Calculated properties

rev-vdW-DF2 run on AlTe (space group R-3m), started as R-3m finished: volume = 31 Å³ per atom
DFT-PBEsol run on MnCr3Al2B4 (space group Cm) finished: density = 5.608 g/cm³, mean distance to the nearest neighbour = 2.000 Å, lattice constant a = 5.765 Å, lattice constant b = 5.796 Å, lattice constant c = 5.648 Å, β of the conventional cell = 104.8 °
r2SCAN+SOC run on Cd4SnS5 (space group I4/mmm) finished: volume = 21 Å³ per atom
DFT-PBEsol run on SrCaNBr (space group R3m) (remark: without LO-TO splitting) finished: top optical phonon = 394 cm⁻¹
DFT (LDA) run on gallia (space group R-3), at a pressure of 6 GPa finished: volume = 10 Å³ per atom [lab value: Ga2O3 (C2/m) at ambient pressure: volume 10.44 Å³/atom (273 K, diffraction)]
hybrid DFT (HSE06) run on NbAl2 (space group Cmmm) finished: calculated band gap = 0.0 eV
GAM run on CSi3 (space group P3m1) finished: volume = 15 Å³ per atom
DFT (r2SCAN) run on Ba2CuZn (space group R3m), at a pressure of 3 GPa finished: volume = 32 Å³ per atom